HSE run on tetragonal O5Ta2 in I41/amd finished: calculated E_gap = 3.79 eV; vs experiment: O5Ta2 (phase not stated): band gap 4.0 eV (n-type)
HSE run on orthorhombic HfNaO3Rb in Cmcm finished: calculated E_gap = 5.34 eV
r²SCAN run on rhombohedral AlO3Pr (remark: 4f levels left out) finished: calculated E_gap = 4.53 eV
r2SCAN+rVV10 run on Ga4Te7Cl2 in P2/m finished: calculated E_gap = 1.15 eV
HSE run on monoclinic F7N2Sb in Cm finished: calculated E_gap = 7.01 eV
HSE run on tetragonal La2MoO6 in I-42m finished: calculated E_gap = 5.00 eV; vs experiment: band gap 3.65 eV (powder, absorption edge from reflection spectrum)
r2SCAN+rVV10 run on trigonal Ca2I3InTe2 in P3m1 finished: calculated E_gap = 1.06 eV
HSE run on orthorhombic Ba2S4Zr in Cmce finished: calculated E_gap = 1.52 eV
DD-r2SCANH with spin-orbit coupling run on PbSnF6 in R-3 finished: calculated E_gap = 8.35 eV
HSE run on monoclinic AgF6Sc in P21/c finished: calculated E_gap = 2.59 eV
DD-r2SCANH with spin-orbit coupling run on rhombohedral Ge2HSi in R-3m finished: calculated E_gap = 1.46 eV
HSE run on CdSiO3 in R-3 finished: calculated E_gap = 4.19 eV; vs experiment: CdSiO3 (P21/c): band gap 5.1 eV (powder, 10 K, synchrotron UV-VUV luminescence excitation edge)